Computed values

Crystal; Symmetry; System; experiment; Functional; Remark; Result
zinc-blende GaP; -; -; volume 20.24 Å³/atom (diffraction); PBE; -; volume 21 Å^3/atom
HfZr2TiO8; Fmm2; N substituting for O (4-fold site), 1 in 16; -; r2SCAN; -; "a 6.924 Å; lattice parameter b 7.425 Å; lattice parameter c 10.34 Å; average distance from the dopant site to its nearest neighbor 1.927 Å; ΔV_atom/V_atom 0.766 %"
(001) GeSnO4 surface; P2_1/c; 5.1 Å thick layer; -; HSE06@PBE; -; ionisation energy 8.8 eV
L12 Fe3Pt; Pm-3m; (111) surface, 8.5 Å film; -; PW91; doubtful: it includes the strain energy of another functional's geometry; E_surf 2.1 J/m²
(001) ZnWO4 surface; P2/c; 9.9 Å thick layer; -; HSE06@PBE; -; theoretical lowest direct bandgap 4.956 eV
Zr3TiO8; I-42m; -; -; PBE0; -; "theoretical largest energy gap near the Fermi level 5.860 eV; theoretical HOMO-LUMO gap 5.860 eV"
Ni2AuSn; -; (110)-oriented film, thickness ~9 Å, Si replacing the outermost Sn atoms; -; PBEsol; -; work function φ 5.1 eV
GeIn3SbSe7; P3m1; Ge_In^0 defect (site 2 of 3), 36 atoms per supercell, pure elements as reference; -; TPSS; doubtful: it includes the strain energy of another functional's geometry; formation energy E_f 1.1 eV
(10-10) NiZnSn2 surface; P-3m1; 7.2 Å thick layer; -; PBE; doubtful: it includes the strain energy of another functional's geometry; E_surf 0.8 J/m²
Nb2S3Te; P3m1; neutral Te-on-S antisite (site 3 of 3), 24-atom cell; -; PBE+D3(BJ); -; "average nearest-neighbor outward relaxation at the defect site 0.129 Å; maximum change in position of a host atom 0.131 Å"
L12 MnZn3; -; H_i^0 defect, in the manganese-rich limit, using a cell of 32 atoms; -; vdW-DF-C09; "not the ground state; doubtful: it includes the strain energy of another functional's geometry"; formation energy E_f 0.1 eV
VPt2Se6; C2/m; 2D sheet, 1 monolayer; -; PBE+D3(BJ); -; "N(E) within ~0.2 eV of E_F 0.584 states/eV per atom; degree of spin polarisation around E_F 76.26 %; maximum local spin moment 1.221 μ_B"
Tl2O; R-3m; 2D sheet, 1 monolayer; -; LDA; -; energy of cleavage 0.3 J/m²
CdZn2Te3; P3m1; -; -; PBEsol+D3(BJ)+U; -; "theoretical largest energy gap near the Fermi level 0.880 eV; theoretical HOMO-LUMO gap 0.880 eV"
NaAgH2F4; C2/m; -; -; PBEsol; -; shortest interatomic contact 1.131 Å
SrPbTiSnO6; R3m; -; -; LDA+U; doubtful: it includes the strain energy of another functional's geometry; ΔH_mix relative to Pb2TiSnO6 (R3m) and Sr2TiSnO6 (R3m) 2.474 meV/atom
(0001) Mn3Ir surface; P6_3/mmc; 4.0 Å thick layer; -; PBEsol; doubtful; work function φ 5.2 eV
Cu2AlInSn2O8; C2/m; -; -; LDA; -; E_f -1.6 eV atom⁻¹
rock-salt EuO; -; Va_Eu^0 defect, 32 atoms per supercell; -; PBEsol; doubtful; "N(E) within ~0.4 eV of E_F 0.869 states/eV per atom; degree of spin polarisation around E_F 88.59 %"
Y3NbO7; Cmcm; -; -; MACE-MPA-0 (machine-learned potential); -; volume 14 Å^3/atom
Fe3Ge; Pm-3m; -; ordered moment 2.2 μB (for Fe, magnetization and Mossbauer spectroscopy); PBE; -; "N(E) within ~0.2 eV of E_F 0.708 states/eV per atom; average Fermi velocity 2.489 10⁵ m/s; degree of spin polarisation around E_F -61.66 %; maximum local spin moment 2.139 μ_B"
(001) pyrite-type PdSb2 surface; -; 12.9 Å thick layer; -; vdW-DF-C09; -; work function φ 4.5 eV
Cd2Zn6S7Se; P3m1; Va_Zn^0 defect (site 3 of 6), 48 atoms per supercell, pure elements as reference; -; SevenNet-0 (machine-learned potential); -; formation energy E_f 3.3 eV
K3TaNb2O9; Amm2; -; -; r2SCAN; -; electron band mass 0.51 m0